Computed values

According to GGA-PBEsol, Ti₂TaNbC₃ (Cm, monoclinic) ((1+1) SL) has a calculated electronic band gap of 0.00 eV. At the LDA level, Ti₂Cu₃Ag₃ (Pmm2, orthorhombic) ((1+1) SL) shows a calculated electronic band gap of 0.00 eV. At the HSE12+SOC level, Hf₄AgHgN₂ (P-6m2, hexagonal) ((1+1) SL) shows a calculated electronic band gap of 0.00 eV. At the SCAN+rVV10 level, chalcopyrite MgSiP2 (I-42d) shows a calculated electronic band gap of 1.57 eV. As measured, it has a band gap of 2.34 eV (chalcopyrite, UV-vis-NIR transmittance).